- scandium indium nitride (Sc$_2$InN$_2$) (R3m): r2SCAN average volume per atom 15.3 Å3/atom
- Fr$_3$IO (Pm$\bar{3}$m): r2SCAN incompressibility 16 GPa
- MnMoN (Pmn21), (121) surface: PBEsol surface energy 2.29 J/m²
- Sr2CrOsO6 (C2/m): r²SCAN+U average volume per atom 12.3 Å3/atom
- zirconium vanadium arsenide (ZrV$_4$As$_2$) (P4$_2$/mnm): PBEsol shear modulus 62 GPa, modulus of elasticity 168 GPa
- nickel cobalt oxide (NiCoO$_2$) (Pnnm): r²SCAN+U formation energy -1.15 eV per atom
- Sr$_2$HgTl intermetallic (Fm$\bar{3}$m): r²SCAN+rVV10 net magnetic moment μ 0.00 μ_B/atom
- LuScVFe$_3$ intermetallic (P6$_3$mc), (10$\bar{1}$3)-oriented surface: r2SCAN surface energy 2.00 J/m²
- ordered MoTe$_{0.5}$S$_{3.5}$ (P1): r²SCAN+rVV10 incompressibility 24 GPa
- yttrium zirconium manganese carbide (YZrMn$_2$C$_2$) (P$\bar{4}$m2), (1 1 3)-oriented surface: r²SCAN+rVV10 WF 3.11 eV
- zinc tungsten oxide (ZnW$_2$O$_5$) (R3m): r2SCAN (remark: the magnetic order is undecided) site magnetic moment (max.) 0.82 μ_B, J$_s$ 0.03 T, unsigned degree of spin polarisation at E$_F$ 53 %, E(lowest non-FM order) − E(FM) -3 meV per magnetic atom
- ReCN (P-6m2): r2SCAN net magnetic moment μ 0.00 μ_B/atom
- nickel boride (NiB$_8$) (C2/m): r2SCAN formation energy 0.03 eV per atom
- ordered Sc$_{0.2}$In$_{0.8}$N (F$\bar{4}$3m): r2SCAN net magnetic moment μ 0.00 μ_B/atom
- K$_3$Mo$_4$Na$_2$Nb$_4$O$_{24}$Sr$_3$ (C2): r2SCAN (remark: the magnetic order is undecided) site magnetic moment (max.) 0.62 μ_B, J$_s$ 0.03 T, unsigned degree of spin polarisation at E$_F$ 10 %
- potassium gold telluride (KAu$_3$Te$_2$) (P$\bar{3}$m1): HSE06 computed E$_g$ (direct) 1.97 eV, computed electronic band gap E$_g$ with SOC included 0.93 eV
- Cu$_3$Sn intermetallic (Pmma), (0 0 1)-oriented surface: PBEsol surface energy 0.86 J/m²
- orthorhombic AgInS$_2$: HSE06 computed band-gap energy 1.61 eV [experimental value: band gap 1.94 eV (powder, diffuse reflectance)]
- scandium nickel silicide (ScNi$_2$Si$_2$) (I4/mmm), temperature: 300: r2SCAN r2SCAN BTE 4ph share of heat-carrying phonon scattering at T = 300 K 6.0 %, MFP below which phonons contribute 50% of κ$_{lat}$ at 300 K (r²SCAN, BTE) 62.4 nm
- titanium boride (Ti$_2$B) (I4/mcm): r2SCAN ρ 4.67 g/cm3, energy relative to the most stable decomposition products 167 meV per atom, cohesive energy of the solid 5.61 eV per atom, density of states at the Fermi level 0.91 per eV per atom
- zirconium titanium niobium nitride (ZrTi$_2$Nb$_2$N$_5$) (R$\bar{3}$m): r2SCAN shear modulus 166 GPa, modulus of elasticity 421 GPa
- manganese chromium vanadium telluride (MnCr$_2$VTe$_6$) (R$\bar{3}$), (2$\bar{1}$$\bar{1}$6)-oriented surface: r2SCAN surface energy 0.39 J/m²
- Ag$_2$As$_2$O$_7$Sr (C2): a learned potential, on a structure that the potential relaxed and DFT didn't volume of the MLFF-optimized structure without DFT optimization 15.71 Å3/atom, formation energy from a machine-learning potential on its own relaxed structure without DFT relaxation -1.544 eV per atom, MLIP energy above competing phases (MLIP-relaxed structure, no DFT relaxation) 73 meV per atom
- strontium magnesium zirconium nitride (SrMgZr$_2$N$_4$) (R$\bar{3}$m), (01$\bar{1}$8)-oriented surface: r2SCAN surface energy 0.95 J/m²